When CoVO4 (space group #13) (spin polarisation off) is calculated with r2SCAN meta-GGA, the volume is 9.0 Å^3/atom.
When BaPaNbO6 (space group #182) is calculated with r2SCAN meta-GGA, the volume is 17.2 Å^3/atom.
When Ir2Si (space group #139) is calculated with r2SCAN meta-GGA, the volume is 13.4 Å^3/atom.
We ran r²SCAN+U on LiFeO2 (space group #71) and found that its volume is 13.4 Å^3/atom.
We ran r2SCAN meta-GGA on ullmannite-type IrSbS and found that its volume is 18.7 Å^3/atom. Experimentally, IrSbS (Pca21) has a volume of 18.23 Å³/atom (diffraction).
When Zr4TcB2As (space group #140) is calculated with r2SCAN meta-GGA, the volume is 15.9 Å^3/atom.
We ran r2SCAN meta-GGA on AgSbSe2F6 (space group #15) and found that its volume is 18.2 Å^3/atom. In the lab, it shows a volume of 18.30 Å³/atom (173 K, diffraction).
We ran r2SCAN meta-GGA on Ca3PrPd2Zn2 (space group #123) and found that its volume is 23.2 Å^3/atom.